We ran DFT-LDA on KGe3NbO9 [P-6c2] (compare: mixture) and found that its theoretical band gap in LDA is 3.54 eV.
When LaPrN2 (lanthanum praseodymium nitride) [P3m1] (compare: mixture) is calculated with DFT-LDA (remark: 4f levels left out), the theoretical band gap in LDA is 1.39 eV.
When TiWC2 [P63/mmc] (compare: mixture) is calculated with DFT-LDA, the theoretical band gap in LDA is 0.00 eV.
We ran DFT-LDA on Lu3Ni2TaO9 (lutetium nickel tantalum oxide) [P212121] (compare: mixture) and found that its theoretical band gap in LDA is 0.55 eV.
We ran DFT-LDA on ZrTi2Si6 [Cmcm] (compare: mixture) and found that its theoretical band gap in LDA is 0.00 eV.
When CuSc (Pm-3m) is measured, the band gap is 0 eV (CsCl type, a metal, no gap). We ran DFT-LDA on B2 CuSc (compare: mixture) and found that its theoretical band gap in LDA is 0.00 eV.
As measured, LiBO2 (P21/c) has an optical gap of 7.56 eV (vacuum-UV transmission cutoff). When gamma-lithium metaborate (compare: mixture) is calculated with DFT-LDA, the theoretical band gap in LDA is 7.04 eV.